First-principles data

DFT-LDA run on Sn2S3Se (P3m1) finished: computed energy gap = 0.66 eV
GGA-PBEsol run on TiZr3Hf2N6 (Cm, No. 8), +1.5% biaxial strain in the (001) plane finished: computed energy gap = 0.00 eV
GGA-PBE run on Ge5SiN8 (R-3m, No. 166), +1.5% biaxial strain in the (0001) plane finished: effective mass of electrons = 0.21 mₑ
GGA-PBE run on VZr3N4 (Pm-3m, No. 221), +1% biaxial strain in the (001) plane finished: density ρ = 6.732 g/cm^3, average nearest-neighbor distance = 2.252 Å, shortest V nearest-neighbour distance = 2.252 Å, longest V bond length in the first coordination shell = 2.283 Å, strain along the (001) plane normal = -0.388 %
PET-OMat-S (machine-learned potential) run on CrHfC (P3m1, No. 156) finished: Hill shear modulus = 64.22 GPa, modulus of elasticity (Hill average) = 169.2 GPa, elastic stiffness c11 = 308.3 GPa, elastic stiffness c12 = 75.19 GPa, elastic stiffness c13 = 79.85 GPa, elastic stiffness c33 = 300.3 GPa
PET-OMat-S (machine-learned potential) run on NbLaC2 (R-3m, No. 166) finished: wavenumber of the lowest-lying optical phonon at the Brillouin zone centre (negative if imaginary) = 113.0 cm-1
rev-vdW-DF2 run on CoRuGeSi (Pmm2), on the lattice of CoNiGeSi (remark: doubtful: it relaxed to a cell whose proportions differ from the given one's by over 8%) finished: total magnetic moment per atom = 0.00 μB per atom
CHGNet 0.3.0 (machine-learned potential) run on SnSi6C7 (R3m, No. 160) finished: average volume per atom = 11.2 Å3/atom
GGA-PBE run on ScTaPb2Ge2 (C2), +3% biaxial strain in the (100) plane finished: longest Ge bond length in the first coordination shell = 3.074 Å, strain along the (100) plane normal = -1.964 %
PBE+U run on Mn4LuBa2O8 (Cmmm, No. 65) finished: total magnetic moment per atom = 1.22 μB per atom
MACE-MPA-0 (machine-learned potential) run on Ta2YLaO8 (P2, No. 3) finished: ΔH_f = -3.42 eV atom⁻¹
GGA-PBE run on AlNb2C MAX phase (P63/mmc, No. 194), +2% biaxial strain in the (11-20) plane finished: DOS within ~0.2 eV of E_F = 0.414 states/eV per atom
WC run on BP (P63/mmc, No. 194), at 3 GPa finished: computed energy gap = 0.00 eV; vs experiment: BP (zinc blende, F-43m) at ambient pressure: band gap 2.0 eV
r²SCAN run on monoclinic BiBaO3 (C2/m, No. 12) finished: average volume per atom = 16.6 Å3/atom; vs experiment: volume 16.42 Å³/atom (diffraction)
GGA-PBEsol run on Sn4Cd3MgO8 (P3m1, No. 156) finished: average volume per atom = 16.1 Å3/atom
GGA-PBE run on Co2Rh3Ca2B4 (Fmmm, No. 69) finished: ΔH_f = -0.51 eV atom⁻¹
DFT-LDA run on InSc2YN4 (C2/m, No. 12) finished: average volume per atom = 12.1 Å3/atom
GGA-PBEsol run on Ga3NAs2 (I-4m2) finished: compression modulus = 90 GPa
r²SCAN run on MnTe (P63/mmc) (remark: doubtful: the gap is so narrow that the bands may be crossed or inverted) finished: computed minimum vertical band gap = 0.799 eV; vs experiment: MnTe (NiAs type, P63/mmc): smallest direct gap 1.3 eV (approximate)
r²SCAN run on In2AsSb (P4mm), started as Pmm2 finished: ΔH_f = -0.05 eV atom⁻¹
PBE+D3(BJ) run on ReSTe (P-6m2, No. 187) finished: wavenumber of the lowest-lying optical phonon at the Brillouin zone centre (negative if imaginary) = 29.54 cm-1
GGA-PBE run on TiGa2O5 (C2/c, No. 15), +1.6% uniaxial strain along [010] finished: a = 10.06 Å, lattice constant b = 5.110 Å, unit-cell parameter c = 7.030 Å, density ρ = 5.244 g/cm^3, average nearest-neighbor distance = 1.936 Å, shortest O nearest-neighbour distance = 1.883 Å
SevenNet-l3i5 (machine-learned potential) run on AlIn2GaAs4 (P-42m), +0.8% uniaxial strain along [001] finished: strain energy = 0.282 meV/atom, uniaxial stress (tension positive) = 0.430 GPa
r²SCAN run on SnSiGe2 (I-42d, No. 122) finished: average volume per atom = 24.7 Å3/atom
PET-OMAD-S (machine-learned potential) run on B1-MoN (Fm-3m, No. 225) (remark: doubtful: it includes the strain energy of another functional's geometry) finished: ΔH_f = -0.23 eV atom⁻¹; vs experiment: MoN (phase not stated): formation enthalpy -0.369 eV/atom
r²SCAN run on KLiH2S2 (P-4m2), at 8 GPa finished: hole effective mass m_h* harmonically averaged over directions = 1.561 mₑ
PW91 run on Au3CuSn4 (P-3m1, No. 164), -2% biaxial strain in the (0001) plane finished: density of states at the Fermi level = 0.353 states/eV per atom
GGA-PBE run on AgKCsSbCl6 (F-43m, No. 216) finished: hole effective mass m_h* harmonically averaged over directions = 0.421 mₑ
GGA-PBE run on AlSc2YN4 (I-4m2, No. 119) finished: hole effective mass m_h* harmonically averaged over directions = 0.346 mₑ
PET-OMat-S (machine-learned potential) run on AgFeNdSi3 (P-6m2, No. 187) finished: average volume per atom = 16.6 Å3/atom
r2SCAN+rVV10 run on graphite (C) (P63/mmc, No. 194), +1% biaxial strain in the (0001) plane, other dimensions held (remark: without LO-TO splitting) finished: highest optical phonon frequency at Γ = 1546 cm-1; vs experiment: unstrained C (graphite, P63/mmc): highest zone-centre phonon 1587 cm⁻¹ (single crystal, E1u mode, infrared-active)
r2SCAN+D3(BJ) run on MoW2TaS8 (P3m1, No. 156), +1.5% uniaxial strain along [1-100] finished: DOS within ~0.4 eV of E_F = 0.165 states/eV per atom, strain energy = 2.720 meV/atom, uniaxial stress (tension positive) = 3.194 GPa